Task: estimate the DFT (PBE) result for the (0001) face of Mg₃Cd (space group P6₃/mmc) (10.2 Å thick).
Answer: work function 3.89 eV

Q: What does WC give for MnNiCo₂Pd₁₂ (space group I4/mmm)?
A: The computed band gap is 0.00 eV.

Task: estimate the r2SCAN meta-GGA result for a cadmium substitutional on gallium in InGaZnO₄ (space group R3m) (1/4 substitution).
Answer: computed widest gap near the Fermi level 1.430 eV and computed gap between filled and empty levels 0.000 eV
In the lab, undoped InGaZnO4 (R-3m) shows a band gap of 3.27 eV (powder, optical gap).

Task: estimate the DFT (PBEsol) result for TaNbC2 (space group P-6m2).
Answer: density of states within about 0.2 eV of the Fermi level 0.422 states/eV per atom and mean Fermi velocity 6.322 10⁵ m/s

Task: estimate the DFT (PBE) result for SnGe₇ (space group R3m).
Answer: density of states within about 0.4 eV of the Fermi level 0.069 states/eV per atom

Q: What does r2SCAN+SOC give for Sn substituting for As (next to 6 Sc) in ThSc3As4 (space group Pm-3m) (12.5% Sn)?
A: The density of states within about 0.4 eV of the Fermi level is 0.258 states/eV per atom.

Task: estimate the revPBE+D3(BJ) result for Hg₂ZnCdTe₄ (space group I4̄2m).
Answer: energy of mixing from HgZnTe2 and HgCdTe2 in the P-4m2 structure -2.399 meV/atom

Task: estimate the rev-vdW-DF2 result for MoSeTe (space group Pm).
Answer: density of states within about 0.4 eV of the Fermi level 0.357 states/eV per atom

Q: What does DFT (PBEsol) give for pyrite-type PtAs₂?
A: The volume is 17.8 Å³ per atom.
In the lab, PtAs2 (Pa-3) shows a volume of 17.71 Å³/atom (diffraction).

Q: What does PET-OMAD-S (machine-learned potential) give for a two-dimensional crystal of TiSn₂S₆?
A: The energy of formation is -0.69 eV per atom.

Q: What does DFT (PBE) give for the (112̄0) face of MgZn₃S₂Te₂ (space group P3m1) (8.3 Å thick)?
A: The electron affinity is 3.50 eV.

Q: What does r2SCAN meta-GGA give for cubic CsPbBr₃ (space group Pm3̄m)?
A: The volume is 41.8 Å³ per atom.
Experimentally, it has a volume of 40.45 Å³/atom (diffraction).

Task: estimate the DFT (PBE) result for MnFe₂ (space group Fmmm).
Answer: density of states within about 0.2 eV of the Fermi level 1.163 states/eV per atom, mean Fermi velocity 2.976 10⁵ m/s, spin polarisation near the Fermi level 48.42 % and largest spin moment on one atom 2.146 μB

Task: estimate the DFT (PBE) result for rock salt SnAs (space group Fm3̄m).
Answer: computed band gap 0.00 eV

Task: estimate the DFT-LDA result for Hf₂TiS₆ (space group C2/m).
Answer: computed band gap 0.35 eV

Task: estimate the PBE0@PBE result for InAlN2 (space group I-42d).
Answer: computed smallest direct gap 3.129 eV
Experimentally, Al0.5In0.5N (alloy, wurtzite, P63mc) has an optical gap of 2.56 eV (film, sputtered on sapphire, degenerate n-type 10^20-10^21 cm-3, Burstein-Moss shifted).